Compound, Space group, System, Functional, Calculated band gap [eV], observed
pyrite-type SnO2, Pa-3, -, GGA-PBE, 0.69, "SnO2 (rutile, P42/mnm): band gap 3.5 eV"
Sb2Se3, Pnma, "sheet, 1 layer", LDA, 0.73, "bulk Sb2Se3 (orthorhombic, Pnma): band gap 1.2 eV (0 K, approximate)"
cotunnite-type calcium dihydride, -, "(010)-oriented surface, 7.1 Å film", GGA-PBE, 3.10, -
AlInGa10Te10Se2, -, sheet, HSE06, 2.06, -
ordered Sc0.5In0.5N, R-3m, "(10-10)-oriented surface, 3.8 Å film", r2SCAN+D3(BJ), 0.63, -
ordered Hf0.5Zr0.5O2, Pban, -, B3LYP, 6.19, -
NbP, I41md, -, r²SCAN, 0.00, "band gap 0 eV (a metal, no gap)"
As4GaIn4P, I-4m2, "(100)-oriented surface, 8.4 Å film", AM05, 1.01, -